elpasolite Cs₂NaInCl₆ by PBE0@PBE -> calculated band gap 5.08 eV; vs measured: optical gap 4.9 eV (powder, UV-vis absorption)
fluorite-type BaF₂ by hybrid DFT (HSE06) -> calculated band gap 8.54 eV; vs measured: band gap 10.6 eV
kesterite Cu₂ZnSnS₄ by PET-MAD-S 1.6 (machine-learned potential) -> volume 19.9 Å³/atom; vs measured: volume 20.02 Å³/atom (293 K, diffraction)
trigonal C₃Si in P3m1 by rVV10 -> volume 8.3 Å³/atom
rhombohedral LiAgTa₂O₆ in R3 by DFT-PBE -> lattice constant a 5.421 Å, lattice constant c 14.01 Å, density 8.001 g/cm³, mean distance to the nearest neighbour 2.009 Å
V2CP MAX phase in P63/mmc by DFT (LDA) -> calculated band gap 0.00 eV
trigonal Li₂Pb₂Mg₂O₅ in P3̄m1 by DFT-PBEsol (remark: doubtful: the gap is so narrow that the bands may be inverted) -> hole mass (harmonic mean over directions) 0.810 m_e
rhombohedral Mo₂RhCoAl₄ in R3̄m, external pressure of 12 GPa by WC -> net moment 0.32 μB/atom